RuSi (F-43m) was studied in LDA, where its formation energy per atom equals 0.37 eV atom⁻¹. In the lab, RuSi (phase not stated) shows a formation enthalpy of -84.5 kJ/mol (298 K). Bi7AsSe4 (P3m1) was studied in GFN1-xTB (tight binding), where its elastic constant C11 equals 41.60 GPa, its elastic constant C12 equals 122.5 GPa, its elastic constant C13 equals 77.29 GPa, its elastic constant C33 equals 102.9 GPa and its elastic constant C44 equals -190.8 GPa. A sheet of Sb2SeTe2 was studied in HSE06@PBE (remark: doubtful), where its EA equals 4.03 eV. Within GGA-PBE, K2LiOs2O6 (R-3) is found to have a highest spin moment of any atom of 0.244 μ_B. ordered In0.5Ga0.5S0.25Se0.75 (P3m1) was studied in r²SCAN+D3(BJ), where its mean atomic volume equals 26.2 A^3/atom. LiAlI4 (I41md) was studied in PBE+D3(BJ), where its electron effective mass m* equals 0.41 m_e. NiPd (R-3m) was studied in r²SCAN, where its magnetic moment equals 0.55 Bohr magnetons per atom. Pt4GeSi3 (Pm) (-3.6% biaxial strain in the (100) plane) was studied in LDA, where its mean atomic volume equals 14.7 A^3/atom. Within GGA-PBE, Be8MnZn4 (I4/mmm) is found to have a mean atomic volume of 10.6 A^3/atom. Within GGA-PBE, a sheet of PtAsF (remark: doubtful) is found to have an EA of 4.12 eV. CuAsCl4 (C2/m) was studied in LDA (remark: doubtful: it includes the strain energy of another functional's geometry), where its formation energy per atom equals -0.68 eV atom⁻¹. Within WC, Al3PAs2 (Cc) (remark: doubtful) is found to have an electron effective mass m* of 0.31 m_e. L10 FeNi (P4/mmm) (-1% biaxial strain in the (001) plane) was studied in AM05, where its density of states within about 0.2 eV of the Fermi energy equals 0.655 states/eV per atom, its mean Fermi speed equals 4.503 10⁵ m/s, its spin polarisation of the electronic states near the Fermi level equals -24.06 %, its highest spin moment of any atom equals 2.505 μ_B, its strain energy E_s equals 3.348 meV atom⁻¹ and its mean in-plane stress σ_∥ (positive = tensile) equals -4.281 GPa. As measured, unstrained Fe0.5Ni0.5 (alloy, Fm-3m) has an ordered moment of 2.54 μB (single crystal, for Fe, 300 K, disordered, neutron scattering). Within vdW-DF-cx, InGaPSb (Pmm2) (-1.2% biaxial strain in the (100) plane) is found to have a mean atomic volume of 27.2 A^3/atom. Within PET-MAD-S 1.6 (machine-learned potential), BAl3Sb4 (Amm2) is found to have a lowest Γ-point phonon frequency excluding acoustic modes (imaginary reported as negative) of 46.13 cm-1. Within PET-OMat-S (machine-learned potential), chalcopyrite MgSiP2 (I-42d) is found to have a mean atomic volume of 21.2 A^3/atom. In the lab, it shows a volume of 20.65 Å³/atom (diffraction).